DFT results

## Ta4ReMo2Ir (Pmmm)
PBEsol results
calculated band-gap energy: 0.0 eV

## tetragonal La₂NbIr₄Ge₃ (P4̄m2), neutral vacancy on the La sublattice (V_La), 30-atom cell
HSE06 results
mean density of states in a window of roughly ±0.4 eV centred on EF: 0.467 states/eV per atom

## trigonal Y₂CI₂ (P3̄m1), neutral vacancy on the I sublattice (V_I), 45-atom cell, from the pure elements
LDA results
remark: doubtful: it includes the strain energy of another functional's geometry
formation enthalpy: 2.6 eV

## rhombohedral YNi₂CuGa₄ (R3̄m)
PBEsol results
mean density of states in a window of roughly ±0.2 eV centred on EF: 0.426 states/eV per atom

## rhombohedral ordered K₂.₅Li₀.₅As (R3̄m)
HSE06 results
remark: doubtful
reciprocal of the direction-averaged inverse hole effective mass: 5.258 m_e

## rhombohedral Ta₇Cr₆ (101̄1) surface (R3̄m), 12.6 Å film
HSE06 results
WF: 4.1 eV

## orthorhombic CoCrAs₂ (100) surface (Pmn2₁), 6.9 Å film
rMS-RPBEl results
mean density of states in a window of roughly ±0.4 eV centred on EF: 0.490 states/eV per atom
electron spin polarization in an energy window around EF: 18.69 %
max. atomic spin moment ms: 3.263 Bohr magnetons

## hexagonal NbRu₃ (P6₃/mmc)
r²SCAN results
volume per atom: 15 A^3/atom

## monoclinic In₄Ga₄As₃Sb₅ (Cm), substitutional Se impurity at the Sb site (Se_Sb) (site 1 of 4), 10% Se
r²SCAN results
a-axis lattice constant: 17.38 Å
length of lattice vector b: 8.736 Å
unit-cell edge length c: 6.199 Å
mean dopant–neighbour distance over the 4 closest atoms: 2.700 Å
ΔV_atom/V_atom: -0.198 %

## orthorhombic Ga₅Al₂As₇ (Imm2), neutral vacancy on the Al sublattice (V_Al), 28-atom cell
LDA results
remark: doubtful
net spin magnetization integrated over the cell: 0.129 Bohr magnetons
max. atomic spin moment ms: 0.019 Bohr magnetons

## monoclinic ordered Zr₀.₅Ti₀.₅Se₂ (C2/m)
LDA results
mean density of states in a window of roughly ±0.4 eV centred on EF: 0.287 states/eV per atom

## HgZn3STe3 (P3m1)
r²SCAN results
volume per atom: 28 A^3/atom

## rhombohedral Ru₂Ni₂Cu₃ (112̄0) surface (R3m), 3.9 Å film
PBEsol results
mean density of states in a window of roughly ±0.2 eV centred on EF: 1.298 states/eV per atom
electron spin polarization in an energy window around EF: -19.37 %

## Be2Si2P3As (C2), Ge substituting for Si, 1 in 16
HSE06 results
a-axis lattice constant: 11.51 Å
length of lattice vector b: 5.165 Å
unit-cell edge length c: 5.165 Å
mean dopant–neighbour distance over the 4 closest atoms: 2.341 Å
ΔV_atom/V_atom: 0.356 %

## tetragonal Hf₂CoNi₃Si₄ (P4̄m2)
PET-OMat-S (machine-learned potential) results
ΔHf: -0.7 eV per atom

## Cs2LiCoC6N6 (Fm-3m), neutral N vacancy, 32-atom cell, from the pure elements
LDA results
remark: doubtful: it includes the strain energy of another functional's geometry
formation enthalpy: 5.3 eV

## hexagonal NaH₃PNO₃ (P6₃), substitutional Cd impurity at the Na site (Cd_Na), 1 in 6
PBEsol results
net spin magnetization integrated over the cell: 1 Bohr magnetons
max. atomic spin moment ms: 0.331 Bohr magnetons

## delafossite AgAlO₂ (R3̄m), substitutional Cr impurity at the Al site (Cr_Al), 1 in 16
r2SCAN+rVV10 results
calculated maximum gap around the Fermi energy: 1.499 eV
calculated gap between the highest occupied and lowest unoccupied levels: 1.499 eV
observed: undoped AgAlO2 (3-layer polytype, R-3m): band gap 3.2 eV (powder, diffuse reflectance)

## orthorhombic MgSn₂O₃ (Pmm2), 2D form, 1 layer
rVV10 results
remark: doubtful
VBM depth below vacuum: 4.6 eV

## hexagonal CaLa₂Au₆ (P6/mmm)
vdW-DF2 results
mean density of states in a window of roughly ±0.4 eV centred on EF: 0.636 states/eV per atom

## RbCaCO3F (P-6m2)
HSE06 results
ΔHf: -2.5 eV per atom

## monoclinic Ga₂SeSTe (Cc)
r²SCAN results
bulk elastic modulus: 30 GPa

## RhNi3Si2 (Pmc21), (010) surface, 6.9 Å film
HSE06 results
remark: doubtful: it includes the strain energy of another functional's geometry
surface energy γ: 2.3 J m-2

## ZnAl₃, slab cut parallel to the (110) plane, about 8 Å thick ({100} on the underlying cubic axes), with Ga for the outermost Al
rev-vdW-DF2 results
mean density of states in a window of roughly ±0.2 eV centred on EF: 0.468 states/eV per atom

## orthorhombic ordered In₀.₅Al₀.₅N (010) surface (Pna2₁), 10.0 Å film
HSE06 results
VBM depth below vacuum: 6.2 eV

## orthorhombic NbVO₅ (Pnma), substitutional Au impurity at the vanadium site (Au_V), 1 in 4
TASK results
remark: doubtful: the moment doesn't fit the electron count, so bands are partly filled on this k-mesh
net spin magnetization integrated over the cell: 0.500 Bohr magnetons
max. atomic spin moment ms: 0.128 Bohr magnetons

## Sc3GaO6 (R-3), Zn substituting for Ga (site 1 of 2), 1 in 4
r2SCAN+rVV10 results
substitution energy E_sub: 3.4 eV

## KH3Cu2P2O8F2 (C2/m), neutral H vacancy (1-fold site), 36-atom cell
HSE06 results
remark: doubtful
calculated maximum gap around the Fermi energy: 1.915 eV

## cubic Tl₂GeF₆ (110) surface (Fm3̄m), 6.0 Å film
HSE06 results
VBM depth below vacuum: 8.6 eV

## tetragonal CaNb₂Ru₃ (P4/mmm), substitutional Ir impurity at the Ru site (Ir_Ru) (14-fold site), 1 in 12
r²SCAN results
mean density of states in a window of roughly ±0.4 eV centred on EF: 0.742 states/eV per atom

## hexagonal Cu₃Sn (112̄0) surface (P6₃/mmc), 13.7 Å film
LDA results
WF: 4.6 eV

## monoclinic ordered In₀.₂Ga₀.₈As (Cm), neutral vacancy on the As sublattice (V_As) (site 3 of 5), 30-atom cell
r²SCAN results
avg. 1NN radial relaxation around the defect (+ outward, − inward): -0.196 Å
maximum host-atom displacement: 0.477 Å